Simulation summary

When BaSnPCl (space group R3m) is calculated with HSE06, the calculated band gap is 1.57 eV. We ran PBEsol on the (11-20) surface of AuGaTe2 (space group R3m) (8.9 Å film) and found that its ionisation energy is 4.90 eV. We ran MACE-MPA-0 (machine-learned potential) on neutral V_Ge (site 1 of 5) in SiGe (space group Cm) (Ge-rich environment, 30 atoms per supercell) and found that its energy of formation is 2.16 eV. When W_Zr (site 1 of 2) in HfZr₂TiSi₄ (space group Pm) (1 out of 8) is calculated with PBE, the ΔE_sub is 2.02 eV. When Sr₂ZrTiO₆ (space group P4mm) is calculated with PBEsol, the static k value is 60.3. We ran PBEsol on the (100) surface of La2Sb (space group I4/mmm) (4.7 Å film) (remark: doubtful: it includes the strain energy of another functional's geometry) and found that its surface energy per unit area is 1.03 J/m^2. We ran PBEsol on GeSiO₄(100) surface (space group P4̄2₁m) (6.5 Å thick film) and found that its surface energy per unit area is 1.17 J/m^2. When NbWSi₄ (space group C2/m) is calculated with PBE, the length of lattice vector a is 8.674 Å, the lattice constant b is 3.259 Å, the c-axis length is 6.518 Å, the density is 7.562 g cm⁻³, the ⟨dNN⟩ is 2.654 Å and the conventional unit cell angle β is 112.0 deg. When a thin film exposing the (001) face of TiO₂ (around 9 Å in thickness) is calculated with HSE06, the ionisation energy is 7.59 eV. When the (110) surface of CsTlClI (space group P4mm) (13.7 Å film) is calculated with LDA, the ionisation energy is 5.22 eV. When an atomically thin sheet of Sb₂SSeTe (space group R3m) (1 ML) is calculated with LDA (remark: doubtful), the ionisation energy is 5.69 eV. When a sheet of GeS is calculated with optB86b-vdW, the ionisation energy is 4.63 eV. When Bi_Ge in Si₂CGe (space group P3m1) (1 out of 9) is calculated with PBE, the average DOS within approximately ±0.4 eV of the Fermi level is 0.274 states/eV per atom. We ran PBE on SnC (space group Pnnm) and found that its average DOS within approximately ±0.2 eV of the Fermi level is 0.097 states/eV per atom. We ran PBE on Si3C2Ge (space group Pmm2) and found that its average DOS within approximately ±0.4 eV of the Fermi level is 0.133 states/eV per atom. We ran EAM (force field) on FeCoNiPt (space group Imm2) and found that its Hill shear modulus is 49.80 GPa, its modulus of elasticity (Hill average) is 136.7 GPa and its maximum zone-centre vibrational frequency of the computational cell is 290.3 1/cm. We ran PBE on Ca₂Cd₂SbAsI₂ (space group Fmm2) and found that its Sb–neighbour distance averaged over the 4 closest atoms is 2.918 Å. When Cu2Sb-type Fe₂As(100) surface (3.7 Å thick film) is calculated with PBE, the vacuum work function is 4.46 eV. We ran HSE06@PBE on Al₃PAs₂ (space group P3m1) and found that its calculated band gap is 2.06 eV. When In₂GaAs₃(112̄0) surface (space group P3m1) (8.4 Å thick film) is calculated with LDA, the ionisation energy is 5.13 eV. We ran PBE on the (001) surface of rock-salt PbTe (space group Fm-3m) (9.6 Å film) (remark: doubtful: it includes the strain energy of another functional's geometry) and found that its surface energy per unit area is 0.19 J/m^2. When InGa₂As₃(100) surface (space group I4̄m2) (8.3 Å thick film) is calculated with RPBE, the ionisation energy is 4.70 eV. We ran r²SCAN+D3(BJ) on a sheet of SiH (space group P-3m1) (1 layer) and found that its electron affinity is 2.83 eV. We ran PBE on neutral Cuᵢ in tetragonal AgInSe₂ (32-site supercell, all Δμ = 0 relative to the elemental phases) and found that its energy of formation is 1.33 eV. We ran LDA on Fe_Ni in VNiSi (space group F4̄3m) (25% Fe doping) (remark: doubtful) and found that its average DOS within approximately ±0.4 eV of the Fermi level is 0.673 states/eV per atom and its spin polarization around the Fermi energy is 38.50 %. When In₂Al₂N₃As(010) surface (space group Cm) (5.3 Å thick film) is calculated with PBEsol, the electron affinity is 4.55 eV. We ran PBEsol on Cd₂AsBr(112̄0) surface (space group P3m1) (6.7 Å thick film) and found that its surface energy per unit area is 0.21 J/m^2. We ran LDA on an atomically thin sheet of ZrTiTe₂Se₂ (remark: doubtful: it includes the strain energy of another functional's geometry) and found that its E_form is -0.91 eV atom⁻¹. When an atomically thin sheet of MoSe₂ is calculated with LDA, the electron affinity is 3.94 eV. We ran PBE+D3(BJ) on 3R-MoS₂ (remark: doubtful) and found that its direction-averaged optical dielectric constant is 13.06 and its static refractive index n(0) averaged over directions is 3.615. Experimentally, MoS2 (R3m) has a refractive index of 4.12 (3-layer polytype, at 1520 nm, in the basal plane, s-SNOM imaging of waveguide modes). Experimentally, MoS2 (P63/mmc) has an electronic permittivity of 6.2 (single crystal, along c, oscillator fit to polarized infrared reflectance). We ran rSCAN on P substituting for Si (next to 1 C) in Si7C (space group P-43m) (1 in 28) and found that its average DOS within approximately ±0.4 eV of the Fermi level is 0.109 states/eV per atom. We ran SCAN on Ga substituting for Si in Na2CdSiO4 (space group C2221) (1 in 4) and found that its calculated largest spacing between adjacent energy levels near the Fermi level is 2.677 eV and its calculated HOMO-LUMO gap is 0.000 eV.